According to r2SCAN, Cs2AgAs [Cmcm] has an energy of formation of -0.49 eV/atom.
At the HSE06 level, Ir4CuAl5 [P4/mmm] (remark: doubtful: it includes the strain energy of another functional's geometry) shows an energy of formation of -0.98 eV/atom.
According to SevenNet-0 (machine-learned potential), trigonal GeSe2 [P3121] has an energy of formation of -0.22 eV/atom. In the lab, GeSe2 (P21/c) shows a formation enthalpy of -102 kJ/mol (by combustion calorimetry in fluorine).
According to r2SCAN+SOC, cubic TiTaNbIr intermetallic [F-43m] (remark: doubtful: it includes the strain energy of another functional's geometry) has an energy of formation of -0.54 eV/atom.